* LaNi2Ag3 (P6/mmm): HSE06 lowest zone-center optical phonon frequency (negative if imaginary) 53.97 cm-1
* cubic Li (Im-3m), +1.2% strain applied along the [001] axis: rev-vdW-DF2 average volume per atom 20.1 Å3/atom; vs observed: unstrained Li (Im-3m): volume = 21.61 Å³/atom (293 K, diffraction)
* monoclinic In2Ga2TeS5 (Cm): PBEsol+D3(BJ) (remark: doubtful: it includes the strain energy of another functional's geometry) excess enthalpy over a mechanical mixture of Cmc21 InGaS3 and Cmc21 InGaTe3 13.42 meV atom⁻¹
* BiGaO2S (P4mm): r²SCAN average volume per atom 16.2 Å3/atom
* hexagonal YScCS (P63mc): PET-MAD-S 1.6 (machine-learned potential) C44 78.23 GPa, νH 0.196, polycrystalline longitudinal elastic wave velocity vl 7.087 km s⁻¹, polycrystalline transverse sound velocity 4.360 km s⁻¹, ΘD (elastic) 553.2 K
* orthorhombic Ca2ZnTe2S (Immm): GGA-PBEsol lowest zone-center optical phonon frequency (negative if imaginary) -124.9 cm-1, average ε∞ 8.137, polarization-averaged long-wavelength refractive index 2.853
* monoclinic In2BNP2 (Cm): r²SCAN formation energy per atom -0.17 eV/atom
* B2PAs (P-4m2), -2.4% uniaxial strain along [100]: r²SCAN average volume per atom 12.4 Å3/atom
* monoclinic GeSSe (P21/c): DD-RSH-CAM calculated energy band gap 3.46 eV
* cubic FeMo2Mn (F-43m): GGA-PBEsol (remark: without LO-TO splitting) highest Γ-point phonon frequency 227 cm-1
* hexagonal CaCuGe (P-6m2), in the SrCuGe lattice: HSE06 N(E) within ~0.2 eV of EF 0.430 states/eV per atom, mean Fermi velocity ⟨vF⟩ 6.929 10⁵ m/s
* orthorhombic CaY2O4 (Cmcm): r²SCAN a 3.299 Å, unit cell dimension b 10.99 Å, c 10.88 Å, ρ 4.744 g/cc, ⟨dNN⟩ 2.251 Å, mean bond length at the Ca site for 2-fold coordination 2.293 Å
* rhombohedral ZnReO3 (R-3): SevenNet-0 (machine-learned potential) (remark: doubtful: it relaxed to a cell whose proportions differ from the given one's by over 8%) lowest zone-center optical phonon frequency (negative if imaginary) -133.1 cm-1
* orthorhombic Al3NPAs (Imm2), +0.5% strain applied along the [010] axis: LAK average volume per atom 17.4 Å3/atom
* Pb6SnS7 (R-3m): r²SCAN (remark: doubtful) hole conductivity effective mass (directional harmonic mean) 0.136 m₀
* tetragonal Pt2AuIn (P4/mmm): HISS bulk elastic modulus 196 GPa
* In3GaAs3Sb (Pm), -1.5% uniaxial strain along [001]: HISS+SOC calculated direct band gap 0.265 eV, elastic strain energy 2.353 meV atom⁻¹, uniaxial stress (tension positive) -1.806 GPa
* tetragonal ZrTiGe2O8 (I-4): r²SCAN average ε∞ 5.261, polarization-averaged long-wavelength refractive index 2.294
* tetragonal AlRuAs (P4/nmm): r²SCAN formation energy per atom -0.39 eV/atom
* tetragonal Al7P2As2Sb3 (I-4m2): r²SCAN hole conductivity effective mass (directional harmonic mean) 0.265 m₀
* cubic HfOsIrAl (F-43m): r²SCAN lowest zone-center optical phonon frequency (negative if imaginary) 177.6 cm-1, directionally averaged lattice thermal conductivity κL at 300 K 26.12 W/m·K, direction-averaged lattice contribution to the thermal conductivity at 300 K with every element isotopically pure 26.70 W/m·K
* MgHg2Zn5Se8 (P3m1): PET-OMAD-S+D3(BJ) (machine-learned potential) lowest zone-center optical phonon frequency (negative if imaginary) 17.14 cm-1
* Hf2Ge2SeS (P4mm): r2SCAN+SOC average volume per atom 18.1 Å3/atom
* Mg4CuAl (I422): N12 N(E) within ~0.2 eV of EF 0.401 states/eV per atom